Ta$_4$ReTe$_{10}$ (Cm, monoclinic), +2% (001) biaxial strain, out-of-plane dimension fixed
functional: HISS
calculated E$_g$: 0.0 eV

C3H5N9 (P-1), -1.5% biaxial strain in the (001) plane
functional: HSE06+D3
calculated E$_g$: 4.7 eV

Ba$_2$ZnSeO$_6$ (Fm$\bar{3}$m, cubic), under uniaxial strain of +1.2% in the [001] direction
functional: HSE06
calculated E$_g$: 1.4 eV

Li$_2$BaSnSTeSe$_2$ (Cm, monoclinic)
functional: r2SCAN
calculated E$_g$: 1.8 eV

Ga2SiSe (Fdd2)
functional: WC
calculated E$_g$: 0.9 eV

HNiOCl (Cm, monoclinic), all spins aligned parallel
functional: M06-SX
calculated E$_g$: 5.1 eV

Hf$_4$TiN$_4$ (I4/m, tetragonal)
functional: MS2
calculated E$_g$: 0.0 eV

CsFe$_2$P$_2$ (I4/mmm, tetragonal), constrained to the CsFe$_2$As$_2$ lattice
functional: optB88-vdW
calculated E$_g$: 0.0 eV

Ba$_2$SnTe$_3$ (C2/c, monoclinic), +1.5% (001) biaxial strain, out-of-plane dimension fixed
functional: B1WC
calculated E$_g$: 2.5 eV

Ge6SiO8 (F-43m)
functional: r2SCAN
calculated E$_g$: 2.8 eV

Na$_2$MnTeO$_6$ (R3, rhombohedral), alternating spin-up and spin-down (10$\bar{1}$1) planes
functional: HSE06
calculated E$_g$: 4.1 eV

Cd$_5$ZnSTe$_5$ (P3m1, trigonal)
functional: r2SCAN
calculated E$_g$: 0.8 eV

PbZrF6 (Cmme)
functional: optB88-vdW
calculated E$_g$: 5.1 eV

In$_5$GaP$_6$ (P3m1, trigonal), -1% isotropic strain within the (0001) plane
functional: HSE06@PBE
calculated E$_g$: 1.2 eV

MgGa$_6$Al (P4/mmm, tetragonal)
functional: HSEsol
calculated E$_g$: 0.0 eV

LaAgSeSO8 (P3m1), +2.4% biaxial strain in the (0001) plane
functional: TM
calculated E$_g$: 3.0 eV

ordered Hf$_{0.5}$Zr$_{0.5}$MoSi (Pmn2$_1$, orthorhombic)
functional: PBEsol
calculated E$_g$: 0.0 eV

ordered Mg$_{0.25}$Hg$_{0.75}$Se$_{0.25}$S$_{0.25}$Te$_{0.5}$ (Cm, monoclinic)
functional: MS-B86bl
calculated E$_g$: 0.0 eV

Cr3Co (Pm-3n), -0.8% uniaxial strain along [001]
functional: HSEsol
calculated E$_g$: 0.0 eV

MgGaF5 (P-1)
functional: r2SCANh
calculated E$_g$: 6.4 eV

MgCu$_2$GeSe$_4$ (I$\bar{4}$, tetragonal)
functional: SCAN
calculated E$_g$: 0.4 eV

Hf$_5$Ru$_4$Co (P4/mmm, tetragonal)
functional: HSE06
calculated E$_g$: 0.0 eV

C$_4$H$_6$O$_2$ (P2$_1$/c, monoclinic), external pressure of 6 GPa
functional: rVV10
calculated E$_g$: 4.5 eV

α-V2O5 (Pmmn), +3% shear strain between [001] and [010]
functional: HSE06
remark: doubtful: it relaxed to a cell whose proportions differ from the given one's by over 8%
calculated E$_g$: 3.6 eV
expt.: unstrained V2O5 (Pmmn): band gap 2.06 eV (powder, diffuse reflectance)